Q: What does r2SCAN give for Sr(BrO3)2 [Cc]?
A: The formation enthalpy is -0.73 eV/atom.

Q: What does r2SCAN give for SrFe2AsP [I4mm]?
A: The net magnetic moment μ is 0.00 μB per atom.

Task: estimate the r2SCAN result for BaPbLaI7 [C2/m].
Answer: net magnetic moment μ 0.00 μB per atom

Q: What does r2SCAN give for LaMn2Ge2 [I4/mmm]?
A: The formation enthalpy is -0.65 eV/atom.

Task: estimate the r2SCAN result for TaFeRu2 [Fm-3m].
Answer: calculated bandgap 0.00 eV

Task: estimate the HSE06 result for La3Ag3Bi4 [I-43d].
Answer: calculated bandgap 0.76 eV

Task: estimate the r2SCAN result for Co2ZnSi [Fm-3m].
Answer: D_calc 8.11 g cm⁻³, signed distance to the hull of all other phases (positive above) 24 meV/atom, cohesive energy 4.14 eV/atom and total density of states (TDOS) at EF 0.30 per eV per atom

Task: estimate the r2SCAN result for BaLu2NiO5 [Immm].
Answer: shear modulus G 80 GPa and E-modulus 205 GPa

Task: estimate the PBE+U result for MgV2O4 [P21/c].
Answer: maximum on-site magnetic moment 1.48 Bohr magnetons, μ_0M_s 0.00 T and energy of the lowest non-ferromagnetic order relative to the ferromagnetic state -5 meV per magnetic atom
When MgV2O4 (tetragonally distorted spinel, I-4m2) is measured, the ordered moment is 0.47 μB (for V, neutron diffraction).

Task: estimate the r2SCAN result for Fe2IrP [I-4].
Answer: average volume per atom 12.6 Å3/atom

Q: What does r2SCAN+rVV10 give for brunogeierite (Fe2GeO4)?
A: The transport spin polarization for the optimal current direction is 0.0 %, the maximum altermagnetic splitting ΔE_max is 0.00 eV, the average altermagnetic spin splitting is 0.000 eV and the energy by which the lowest altermagnetic ordering is favored over its best non-AM competitor is -42.4 meV per magnetic atom.

Q: What does r2SCAN give for Mn3Ti3O8 [R-3m]?
A: The average volume per atom is 11.3 Å3/atom.

Q: What does r2SCAN give for KSb(PO4)2 [C2/m]?
A: The average volume per atom is 14.2 Å3/atom.

Task: estimate the r2SCAN result for NaVS2 [R3m].
Answer: maximum on-site magnetic moment 1.67 Bohr magnetons and μ_0M_s 0.00 T

Task: estimate the r2SCAN result for Ga3AlO6 [Cm].
Answer: net magnetic moment μ 0.00 μB per atom

Task: estimate the r2SCAN+rVV10 result for AgBr2 [P-3m1].
Answer: maximum on-site magnetic moment 0.31 Bohr magnetons, μ_0M_s 0.15 T, abs(P(EF)) 92 % and energy of the lowest non-ferromagnetic order relative to the ferromagnetic state 26 meV per magnetic atom